Calculations on Ca2ZnWN4 (Pmn21) with DFT (r2SCAN) yield a conduction-band effective mass of 1.90 m_0.

Calculations on Pd8Zn2S (Immm) with DFT (r2SCAN) yield a maximum ρλ over the transport axes of 18.3 ×10⁻¹⁶ Ω m².

Calculations on ZnCoF5 (C2/c, No. 15) with r2SCAN+U (remark: elastically unstable) yield a C46 of 13.6 GPa.

Calculations on LiSr2InB4O10 (P2_1/c, No. 14) with r2SCAN shifted to the HSE06 gap yield a direct-transition absorption onset at α = 1 × 10⁴ cm⁻¹ of 6.38 eV, a calculated absorption threshold measured from the band-gap energy of 0.52 eV, a direct-transition absorption onset at α = 10 × 10⁴ cm⁻¹ of 7.66 eV, a direct contribution to the absorption coefficient at 589 nm of 0.00 per μm and a η_max of an ideal 0.5 μm thick solar cell (direct transitions only) of 0.0 %.

With DFT (r2SCAN), we obtain for ZrIn (I41/amd) a density of electronic states at εF of 0.40 per eV per atom.

Calculations on SrYZn2 (P4/mmm, No. 123) with DFT (r2SCAN) yield a density of electronic states at εF of 0.73 per eV per atom.

With DFT (r2SCAN), we obtain for CaAg7Al5 (Imm2, No. 44) an intensity reflection coefficient at 450 nm of 67 %, an intensity reflection coefficient at 550 nm of 67 %, an intensity reflection coefficient at 633 nm of 67 % and an intensity reflection coefficient at 650 nm of 67 %.

With r2SCAN+rVV10, we obtain for CsKGeSe2S (C2/m) a per-atom electron population of the occupied Ge(4p) states of 2.3, a per-atom electron population of the occupied Se(4p) states of 4.7, a normalized first moment of the occupied Se 4p projected density of states about the VBM of -1.53 eV, a per-atom electron population of the occupied S(3p) states of 4.9 and a normalized first moment of the occupied S 3p projected density of states about the VBM of -1.45 eV.

With DFT (r2SCAN), we obtain for MgInGa2 (P4/mmm, No. 123) an absorption cross section per unit volume of a small sphere in water from 400 to 700 nm of 4.5 μm²/μm³ and an absorption cross section per unit volume of a small sphere in water from 700 to 1350 nm of 0.93 μm²/μm³.

With r2SCAN+U, we obtain for ZnWF6 (R-3, No. 148) a heat of formation of -2.7 eV/atom.

Calculations on IrIn4S2 (C2/m) with r2SCAN+rVV10 yield a shear modulus G of 24.3 GPa, a Young's modulus of 62.0 GPa, a Poisson's ratio (μ) of 0.28, a crystallographic density Dx of 7.16 g/cc, a K of 39.9 GPa and an elastic anisotropy index Aᵁ of 1.5.

With r2SCAN+rVV10, we obtain for La6RuIr2Cl3 (C2/m, No. 12) a mean imaginary dielectric constant ε₂ due to interband transitions at wavelengths of 800 to 2500 nm of 13.

With DFT (r2SCAN), we obtain for Mn2CrGe (F-43m, No. 216) a Js of 0.74 T and a P(EF) of -3 %.

With r2SCAN+rVV10 shifted to the HSE06 gap, we obtain for NaAgPuCl6 (P-31c) a calculated absorption threshold measured from the band-gap energy of 0.03 eV, a direct-transition absorption onset at α = 10 × 10⁴ cm⁻¹ of 2.45 eV, a direct contribution to the absorption coefficient at 589 nm of 7.7 per μm and a η_max of an ideal 0.5 μm thick solar cell (direct transitions only) of 21.3 %.

Calculations on MnGe6Se8 (R-3, No. 148) with r2SCAN+rVV10 yield a mean Bader atomic volume of manganese of 10.8 Å3, a mean Bader atomic volume of germanium of 20.6 Å3 and a mean Bader atomic volume of selenium of 29.1 Å3.

Calculations on C5H6OS2 (Pna2_1, No. 33) with r2SCAN+rVV10 yield a conduction-band effective mass of 7.10 m_0.

Calculations on Rb2CuTaSe4 (Fddd, No. 70) with r2SCAN+rVV10 yield a conduction-band effective mass of 2.30 m_0.

With DFT (r2SCAN), we obtain for LaCuAu4Ga2 (R-3m, No. 166) a C11 of 164 GPa, a C12 of 92.2 GPa, a C13 of 77.0 GPa, a C33 of 130 GPa, a C44 of 22.2 GPa and a C14 of -11.9 GPa.

In the lab, Sb2OS2 (P-1) shows a volume of 21.36 Å³/atom (diffraction). Calculations on Sb2OS2 (P4/nmm) with r2SCAN+rVV10 yield a volume of 20 Å³/atom.

Calculations on ScPt2Al (Pmmm, No. 47) with DFT (r2SCAN) yield a plasma frequency of 5.79 eV, a Fermi-surface rms average of vF of 7.90 ×10⁵ m/s, an interconnect figure of merit ρλ of 12.1 ×10⁻¹⁶ Ω m², a min. plasma freq. of 4.07 eV, a largest principal plasma frequency of 7.41 eV and a product of bulk resistivity and mean free path (ρ0λ) along the optimal axis of 7.56 ×10⁻¹⁶ Ω m².

With DFT (r2SCAN), we obtain for Mg4PdGa2 (Cmmm) a C11 of 107 GPa, a C12 of 49.1 GPa, a C13 of 35.3 GPa, a C22 of 111 GPa, a C23 of 36.9 GPa and a C33 of 116 GPa.

Calculations on BaAg2VS4 (I222, No. 23) with DFT (r2SCAN) yield a K0 of 40 GPa.

Calculations on Ba2Au7Ga (P-4m2) with DFT (r2SCAN) yield a per-atom electron population of the occupied Ga(4p) states of 2.4 and a gallium 4p band centre (filled states only, Fermi level at zero) of -2.98 eV.

With DFT (r2SCAN), we obtain for Pt2RhSb (P4/mmm, No. 123) a maximum ρλ over the transport axes of 20.9 ×10⁻¹⁶ Ω m².

With DFT (r2SCAN), we obtain for RhSb3 (Im-3, No. 204) a Pugh's ratio B/G of 1.63, a longitudinal sound velocity of 4.80 km s⁻¹, a transverse speed of sound of 2.79 km s⁻¹, a mean acoustic wave velocity of 3.09 km s⁻¹, a T_Debye of 314 K and a lower limit of lattice thermal conductivity of 0.67 W/mK.

With DFT (r2SCAN), we obtain for YbCuPb (P6_3/mmc, No. 194) an absorption cross section per unit volume of a small sphere in water from 400 to 700 nm of 21 μm²/μm³ and an absorption cross section per unit volume of a small sphere in water from 700 to 1350 nm of 6.6 μm²/μm³.

Calculations on Zn3Rh3O8 (R-3m, No. 166) with DFT (r2SCAN) (remark: metallic, and in good metals electrons carry most of the heat) yield a Pugh's ratio B/G of 3.11, a longitudinal sound velocity of 6.28 km s⁻¹, a transverse speed of sound of 2.98 km s⁻¹, a mean acoustic wave velocity of 3.35 km s⁻¹, a T_Debye of 450 K and a lower limit of lattice thermal conductivity of 1.4 W/mK.

With r2SCAN+rVV10, we obtain for Rb2NaPaSe4 (P2/m) an effective mass of electrons along the crystallographic b axis of 3.1 m_0.

With hybrid DFT (HSE06), we obtain for Tl2AgMnCl6 (I4/m, No. 87) a largest magnitude of the magnetisation integrated over one Mn-centred atomic sphere of 4.14 μ_B and a largest magnitude of the magnetisation integrated over one Ag-centred atomic sphere of 0.19 μ_B.

With DFT (r2SCAN), we obtain for KCdBe2F8 (C2/m, No. 12) a volume of 12 Å³/atom.

With DFT (r2SCAN), we obtain for KRhBeH6 (P312) a volume of 10 Å³/atom.

With r2SCAN+rVV10, we obtain for Sr2PdBi3 (Pmm2, No. 25) a Pd-site Vzz of -8.40 ×10²¹ V/m², an asymmetry parameter η of the Pd EFG tensor of 0.39, an abs(CQ) for Pd of 134 MHz and a Pd NQR frequency ν_NQR (highest line) of 39.1 MHz.